manganese(IV) oxide (MnO2) [I-4, #82]
functional: r²SCAN+U
volume: 14.3 Å³ per atom
lab value: MnO2 (P42/mnm): volume = 9.21 Å³/atom (diffraction)